Pb4S2SeTe [P-1] | PW91 | calculated maximum gap around the Fermi energy 0.391 eV | calculated gap between the highest occupied and lowest unoccupied levels 0.391 eV
(110)-oriented antifluorite Na2Se surface, 14.5-Å-thick slab | PET-OMAD-S (machine-learned potential) | E_surf 0.37 J/m^2
Sn3S2Se4 [Cm], sheet, 2 layers | HSE06@PBE | calculated bandgap energy 1.33 eV
SnGe2SeTe2 [Cm], (010) surface, 10.4 Å film | PW91 (remark: doubtful: it includes the strain energy of another functional's geometry) | E_surf 0.25 J/m^2
GeSi3C4 [No. 156], As on the C site (AsC) (site 4 of 4), 1 out of 16 | GGA-PBEsol | ΔE_sub 3.58 eV
WMo3S4Te4 [Pm] | PBE+D3(BJ) | formation energy from the elements -0.47 eV atom⁻¹
Li4Ga4Si3Ge [No. 215] | GGA-PBEsol | calculated bandgap energy 0.00 eV
MgZnSe2 [No. 166], neutral vacant Mg site (VMg), 28-site supercell | r²SCAN | calculated maximum gap around the Fermi energy 1.227 eV | calculated gap between the highest occupied and lowest unoccupied levels 0.000 eV
(100)-oriented CuAl5 surface [No. 65], 7.9-Å-thick slab | GGA-PBEsol | work function Φ 4.44 eV
Ta4C3 [R3m] | GGA-PBE | a-axis length 3.128 angstrom | c-axis lattice parameter 30.74 angstrom
Li2MnFeV2O8 [No. 12] | MACE-MPA-0 (machine-learned potential) | v_t (polycrystal) 3.284 km s⁻¹ | Debye characteristic temperature from elastic data 479.1 K
Ti3CN2 [No. 164] | GGA-PBEsol | D(E) averaged from about 0.2 eV below to about 0.2 eV above E_F 0.390 states/eV per atom
rock-salt MgSe [No. 225], As on the Se site (AsSe), 1 out of 27 | GGA-PBE | a-axis length 5.512 angstrom | mean dopant-site bond length (CN = 6) 2.741 angstrom | per-atom volume change ΔV/V_0 0.144 %
HfZr2TiO8 [I-42m] | MACE-MPA-0 (machine-learned potential) (remark: doubtful: the cell and its end members may not have kept one structure) | ΔH_mix relative to HfZr3O8 (I-42m) and HfTi3O8 (I-42m) -33.84 meV atom⁻¹
(100)-oriented Ag2CuSn surface [No. 31], 6.9-Å-thick slab | LDA (remark: doubtful: it includes the strain energy of another functional's geometry) | E_surf 0.98 J/m^2
HfSnS2Se2 [P2/m] | LDA (remark: doubtful) | D(E) averaged from about 0.2 eV below to about 0.2 eV above E_F 0.184 states/eV per atom
CaInAl2As [No. 156] | GGA-PBE (remark: without LO-TO splitting) | highest Γ-point phonon frequency 246 cm^-1
(11-20)-oriented Al2PAs surface [No. 160], 13.8-Å-thick slab | GGA-PBEsol | mean nearest-neighbour distance 2.377 angstrom | film thickness t from the outermost nuclear positions 12.48 angstrom | closest atom–atom distance 2.323 angstrom
Rh3Cu2Pd [P-62m] | PET-OMat-S (machine-learned potential) | Hill-averaged shear modulus G_H 63.87 GPa | Young's modulus E in the Hill approximation 172.1 GPa | maximum phonon frequency at Γ (simulation cell) 227.6 cm^-1 | ΔH_mix relative to RhCu (P-6m2) and RhPd (P-6m2) -12.17 meV atom⁻¹
W3MoSe6Te2 [No. 156], Sb on the Se site (SbSe) (site 1 of 6), 1 out of 18 | PBE+D3(BJ) (remark: doubtful) | net spin magnetic moment per cell 0.012 μB | largest single-site spin moment (m_max) 0.001 μB
(110)-oriented AgPAsI surface [No. 25], 8.2-Å-thick slab | PBE+D3(BJ) | calculated bandgap energy 0.00 eV
(11-20)-oriented Al5PAs4 surface [No. 160], 8.0-Å-thick slab | PET-OMat-S (machine-learned potential) | E_surf 0.72 J/m^2
MnP-type PdGe [No. 62] | GGA-PBEsol | average volume per atom 15.8 Å3/atom [observed: volume = 15.75 Å³/atom (diffraction)]
GaS, atomically thin sheet | HSE06@PBE | electron affinity χ 3.57 eV
(11-20)-oriented Mn2SSe surface [No. 156], 4.0-Å-thick slab | vdW-DF2 (remark: not the ground state; doubtful: it includes the strain energy of another functional's geometry) | E_surf 0.48 J/m^2
(010)-oriented Ta2NbN3 surface [No. 46], 4.5-Å-thick slab | GGA-PBE | work function Φ 4.43 eV
2H-MoTe2 [No. 194], atomically thin sheet, 2L | rev-vdW-DF2 | electron effective mass 0.55 mₑ
rutile TiO2 [No. 136], neutral vacant O site (VO), 24-site supercell | GGA-PBEsol | calculated maximum gap around the Fermi energy 2.191 eV | calculated gap between the highest occupied and lowest unoccupied levels 0.000 eV [observed: undoped TiO2 (rutile, P42/mnm): band gap = 3.05 eV (approximate)]
Ge3Si3N8 [Cc] | GGA-PBE | a-axis length 8.085 angstrom | unit-cell edge length b 13.94 angstrom | c-axis lattice parameter 5.818 angstrom | conventional-cell β 90.11 degrees
(110)-oriented CsCl-type NiMn surface, 4.1-Å-thick slab | WC (remark: doubtful: it includes the strain energy of another functional's geometry) | E_surf 2.28 J/m^2
diamond (C) | LDA | longitudinal wave velocity of the polycrystalline aggregate 18.20 km s⁻¹ | v_t (polycrystal) 12.34 km s⁻¹ | Debye characteristic temperature from elastic data 2268 K [observed: longitudinal speed of sound = 18000 m/s (diamond, average value), transverse speed of sound = 12300 m/s (diamond), Debye temperature = 1860 K (diamond, approximate)]
CaLaCu4Ge4 [No. 12] | GGA-PBE | lowest Γ-point phonon frequency excluding acoustic modes (imaginary reported as negative) 53.73 cm^-1